DFT results

InRbGeBr₆ (space group #149)
functional: HSE
computed energy gap: 3.08 eV

Sb2S2Te (space group R3m)
functional: LC-ωPBE
computed energy gap: 4.56 eV

V₅RuGe₂ (vanadium ruthenium germanide) (space group #115)
functional: HSEsol
computed energy gap: 0.00 eV

PbB2GeO6 (space group R-3), on the lattice of CaB2GeO6
functional: B3LYP
computed energy gap: 5.64 eV

Hg₄MgS₃Te₂ (space group #119)
functional: r2SCANh
computed energy gap: 0.65 eV

Sr₃Ba₃As₄P₂ (space group #189)
functional: LDA
computed energy gap: 0.19 eV

TiWV₂Ge₂ (titanium tungsten vanadium germanide) (space group #99)
functional: HSE
computed energy gap: 0.00 eV

MgO (space group Fm-3m), +1.5% uniaxial strain along [111]
functional: DD-RSH-CAM
computed energy gap: 8.31 eV
observed: unstrained MgO (Fm-3m): band gap 7.8 eV

RbTlPdF3Br (space group Pm), +2% biaxial strain in the (001) plane, other dimensions held
functional: HSE
computed energy gap: 3.01 eV

Zn₄S₃Se (space group #156)
functional: r²SCAN
computed energy gap: 2.18 eV

intermetallic LuPd₂Ag (space group #123), in the ScPd₂Ag lattice
functional: GGA-PBEsol
computed energy gap: 0.00 eV

CuInSiGeO6 (space group R3)
functional: HSE
remark: doubtful
computed energy gap: 1.16 eV